DFT results

At the SCAN+rVV10 level, $\mathrm{Sn_{Ge}}$ in monoclinic Mg$_2$Ge$_2$PAs$_3$ (space group No. 5) (1 of 8 replaced) (remark: doubtful: it includes the strain energy of another functional's geometry) shows a substitution energy E$_{sub}$ of 0.01 eV.
At the PBEsol level, NaLiMnI2Br2 (space group C2) (remark: doubtful: the cell and its end members may not have kept one structure) shows an enthalpy of mixing ΔH$_{mix}$ from the I-4 end members NaLiMnI$_4$ and NaLiMnBr$_4$ of -5.719 meV atom⁻¹.
At the r2SCAN+D3(BJ) level, $\mathrm{Zr_{Ti}}$ in triclinic TiGeSe$_6$ (space group No. 2) (1 of 4 replaced) shows a substitution energy E$_{sub}$ of -0.72 eV.
At the LDA level, orthorhombic Ti$_3$Al (space group No. 59) shows a density of states within about 0.2 eV of the Fermi energy of 1.011 states/eV per atom.
According to HISS, orthorhombic Cu$_2$SiSe$_3$ (010) (space group No. 44) (11.5 Å thick layer) has an ionization potential of 5.31 eV.
At the PBEsol level, orthorhombic RuSn (space group No. 65) shows a density of states within about 0.4 eV of the Fermi energy of 1.221 states/eV per atom, a spin polarization near E$_F$ of -10.69 % and a largest atomic spin magnetic moment of 0.403 μB.
At the AM05 level, neutral $\mathrm{Vac_{O}}$ (site 1 of 2) in rhombohedral La$_3$LuO$_6$ (space group No. 148) (40 atoms per supercell) shows a calculated width of the largest electronic gap close to E$_F$ of 2.826 eV and a calculated energy separation between the highest filled and lowest empty states of 0.929 eV.
At the HSE06 level, the (100) surface of CsCo2P2 (space group I4/mmm) (5.5 Å film) shows a calculated E$_g$ of 0.00 eV.
According to LDA, $\mathrm{Sb_{Ge}}$ in monoclinic Na$_2$In$_2$GeSe$_6$ (space group No. 9) (1 of 4 replaced) has a calculated width of the largest electronic gap close to E$_F$ of 0.605 eV and a calculated energy separation between the highest filled and lowest empty states of 0.000 eV. In the lab, undoped Na2In2GeSe6 (Cc) shows a band gap of 2.47 eV (powder, UV-vis-NIR diffuse reflectance).
At the r2SCAN level, monoclinic Ca$_2$LaYAl$_4$Si$_4$ (space group No. 12) shows an isotropic aggregate V$_S$ of 3.882 km s⁻¹ and a Debye temperature from elastic wave velocities of 455.6 K.
At the LDA level, monoclinic Mn$_2$As$_2$O$_7$ (110) (space group No. 12) (15.7 Å thick layer) (remark: not the ground state) shows a largest atomic spin magnetic moment of 4.766 μB.
At the HSE06 level, the (10-10) surface of BaCoO2 (space group P3121) (16.4 Å film) shows an average nearest-neighbor distance ⟨d$_{NN}$⟩ of 2.082 Å, a separation of the film's two opposite outermost atomic planes of 16.19 Å and a separation of the closest pair of atoms of 1.779 Å.
According to r2SCAN+D3(BJ), NaCl-type CeN has a density of states within about 0.2 eV of the Fermi energy of 1.180 states/eV per atom and a mean magnitude of the group velocity on the Fermi surface of 2.313 10⁵ m/s.
According to r2SCAN+SOC, tetragonal Nb$_8$CN$_4$ (space group No. 123) has a density of states within about 0.4 eV of the Fermi energy of 0.550 states/eV per atom.
According to OFR2, neutral $\mathrm{Ag_{Au}}$ in trigonal Au$_3$Ag$_7$Al (space group No. 143) (pure-element reservoirs, 33-atom supercell) (remark: doubtful: it includes the strain energy of another functional's geometry) has an E$_{form}$ of 0.18 eV.
At the r2SCAN+D3(BJ)-ATM level, tetragonal AgZn$_4$ (110) (space group No. 87) (13.0 Å thick layer) shows a work function Φ of 4.26 eV.